[DFT (r2SCAN)] YAlCO (space group R-3m), (11-20) surface, 3.4 Å film: surface energy per unit area = 1.53 J/m2
[DFT (PBEsol)] Fe4IrCoSi2 (space group P-4m2): mean density of states in a window of roughly ±0.4 eV centred on EF = 0.605 states/eV per atom, spin polarization around the Fermi energy = -14.72 %, maximum spin magnetic moment on a single atom = 2.693 μ_B
[DFT (PBEsol)] tetragonal Al4 Ca2 Pd3 Pt1 (space group P-4m2, #115), Pd_{Pt}^0, 40-atom cell, μi = μi(pure element): defect formation energy = 0.46 eV
[DFT (r2SCAN)] monoclinic Ag2 Bi3 Na1 S8 Zr1 (space group C2/m, #12): formation energy = -0.76 eV per atom
[DFT (r2SCAN)] hexagonal B1 Fe6 In2 (space group P-62m, #189): mean density of states in a window of roughly ±0.4 eV centred on EF = 0.519 states/eV per atom, spin polarization around the Fermi energy = -57.58 %, maximum spin magnetic moment on a single atom = 2.767 μ_B, orbital moment of the most magnetic element = 0.065 μ_B
[SOGGA] Ag1 Ni2 Si1, slab cut parallel to the (110) plane, ~8 Å thick, indexed on the ordered crystal's axes, outermost Ag replaced by Cu: vacuum work function = 4.61 eV
[hybrid DFT (HSE06)] orthorhombic N6 Nb1 Ti3 Zr2 (space group Pmm2, #25), V_{Ti}^0 (site 1 of 3), 48-atom cell, μi = μi(pure element) (remark: doubtful: it includes the strain energy of another functional's geometry): defect formation energy = 2.13 eV
[hybrid DFT (HSE06)] monoclinic Cd7 Se5 Te3 Zn1 (space group Pm, #6), Te_{i}^0, periodic cell with 32 atoms: calculated maximum gap around the Fermi energy = 0.934 eV, calculated electronic gap between occupied and empty levels = 0.934 eV
[PET-MAD-S 1.6 (machine-learned potential)] A-type La2O3: bulk modulus = 113 GPa [observed: bulk modulus 113 GPa (powder, high-pressure equation of state)]
[r2SCAN+D4] (010)-oriented monoclinic Cd1 Rb2 S4 Zn2 surface (space group C2/m, #12), 7.7-Å-thick slab: VBM depth below vacuum = 4.92 eV
[DFT (r2SCAN)] (10-10)-oriented hexagonal Al6 Sc2 Y1 surface (space group P6/mmm, #191), 20.1-Å-thick slab: average nearest-neighbour interatomic distance = 2.733 Å, distance between the top and bottom atomic planes of the slab = 18.26 Å, shortest interatomic distance d_min = 2.541 Å
[DFT (PBEsol)] FrMnSb (space group P4/nmm), neutral Sb vacancy, 24-atom cell (remark: doubtful): total magnetic moment per cell = 0.009 μ_B, maximum spin magnetic moment on a single atom = 4.000 μ_B
[PET-MAD-S 1.6 (machine-learned potential)] orthorhombic Hg3 S2 Se1 (space group Cmc21, #36): polycrystalline shear modulus in the Voigt-Reuss-Hill approximation = 13.03 GPa, isotropic Young's modulus in the Voigt–Reuss–Hill (VRH) scheme = 36.04 GPa, Poisson's ratio (Voigt–Reuss–Hill average) = 0.383, speed of sound (longitudinal, polycrystalline) = 3.020 km/s, polycrystalline shear wave velocity = 1.314 km/s, elastic Debye temperature θD = 146.7 K
[WC] Pt4PdCu7 (space group P-3m1): mean density of states in a window of roughly ±0.4 eV centred on EF = 0.420 states/eV per atom
[r2SCAN+rVV10] trigonal In1 Ni2 Pd1 Sb1 (space group P3m1, #156): mean density of states in a window of roughly ±0.2 eV centred on EF = 0.507 states/eV per atom
[PBEsol+D3] BaS3 (space group Aea2), (100) surface, 10.3 Å film: conduction band minimum below the vacuum level = 2.99 eV
[r2SCAN+SOC] tetragonal Sn1 Ti2 Zn1 (space group P4/mmm, #123), Sb_{Sn}, 1-in-8 replacement: substitutional energy = -0.14 eV
[DFT (PBEsol)] tetragonal Co2 Ge1 (space group P4/nmm, #129): mean atomic volume = 11.8 Å^3/atom
[r2SCAN+rVV10] La2NiSb (space group Pnma): formation energy = -0.91 eV per atom
[DFT (PBEsol)] MgSc2O (space group R3m): mean atomic volume = 17.0 Å^3/atom
[DFT (r2SCAN)] hexagonal As1 Au1 Sr1 (space group P-6m2, #187), Au_{As}^0, periodic cell with 24 atoms: mean density of states in a window of roughly ±0.4 eV centred on EF = 0.260 states/eV per atom
[hybrid DFT (HSE06)] orthorhombic H2 K1 O4 P1 (space group Fdd2, #43), As_{P}, 1-in-4 replacement: calculated maximum gap around the Fermi energy = 6.699 eV, calculated electronic gap between occupied and empty levels = 6.699 eV [observed: undoped H2 K1 O4 P1 (I-42d): optical gap 7.0 eV (approximate one-photon absorption edge)]
[HISS] (110)-oriented tetragonal Pd5 Sc4 Y1 surface (space group P4/mmm, #123), 9.4-Å-thick slab (remark: doubtful): mean density of states in a window of roughly ±0.2 eV centred on EF = 0.522 states/eV per atom
[optPBE-vdW] Hf2TaGe6 (space group C222), neutral Ge vacancy (next to 5 Ge, 4 Hf and 1 Ta), 36-atom cell: mean density of states in a window of roughly ±0.4 eV centred on EF = 0.392 states/eV per atom